{"compound": "Ru3CoLu2(0001) surface", "space_group": "R-3m", "method": "DFT (r2SCAN)", "workfunction [eV]": 2.89}
{"compound": "spinel cobalt chromite", "expt.": "saturation moment per atom 0.01143 μB (normal cubic spinel, single crystal, magnetometry)", "method": "r²SCAN+U", "maximum local magnetic moment [μB]": 2.48, "saturation magnetization [T]": 0.48, "lowest energy among non-FM spin configurations, referenced to FM [meV per magnetic atom]": -50}
{"compound": "ReCo3Zn2AsS7", "space_group": "P-43m", "method": "DFT (r2SCAN)", "bulk modulus [GPa]": 117}
{"compound": "Mg2HfO4", "space_group": "Imma", "system": "no spin", "method": "DFT (r2SCAN)", "mass per unit volume [g/cm³]": 5.90, "cohesion energy [eV atom⁻¹]": 6.28}
{"compound": "CoMn2Ge2", "space_group": "P-6m2", "method": "DFT (r2SCAN)", "maximum local magnetic moment [μB]": 3.63, "saturation magnetization [T]": 0.00, "abs(P(EF)) [%]": 0.00, "lowest energy among non-FM spin configurations, referenced to FM [meV per magnetic atom]": -16}
{"compound": "Ni4CoBa2Ge4", "space_group": "C2/m", "method": "DFT (r2SCAN)", "remark": "not an altermagnet", "current spin polarization along the optimal direction [%]": 0.00, "maximal altermagnetic spin-splitting energy [eV]": 0.00, "avg. altermagnetic splitting ΔE_avg [eV]": 0.000}
{"compound": "CrGe3", "space_group": "Pmma", "method": "DFT (r2SCAN)", "volume per atom [Å3/atom]": 20.4}
{"compound": "RhScNiO5", "space_group": "Cc", "method": "r²SCAN+U", "mass per unit volume [g/cm³]": 5.42}
{"compound": "NbTlCs2Se4", "space_group": "P212121", "method": "HSEsol", "computed band gap Eg [eV]": 2.85}
{"compound": "Ba2TiSiP4", "space_group": "Cmc21", "method": "DFT (r2SCAN)", "magnetic moment per atom [μB/atom]": 0.00}
{"compound": "ScZn4Ge2", "space_group": "Pnma", "method": "DFT (r2SCAN)", "heat of formation [eV atom⁻¹]": -0.20}
{"compound": "TcPbO3", "space_group": "R-3c", "method": "DFT (r2SCAN)", "computed band gap Eg [eV]": 1.40}
{"compound": "HgCuSbSe3", "space_group": "P213", "method": "r²SCAN+rVV10", "shear modulus μ [GPa]": 3.5, "E-modulus [GPa]": 10.1}
{"compound": "GaIrAg2", "space_group": "P2/m", "method": "DFT (r2SCAN)", "volume per atom [Å3/atom]": 15.5}
{"compound": "NiCrSi2", "space_group": "P21", "method": "DFT (r2SCAN)", "heat of formation [eV atom⁻¹]": -0.25}
{"compound": "BeB2O4", "space_group": "Pna21", "method": "DFT (r2SCAN)", "heat of formation [eV atom⁻¹]": -2.67}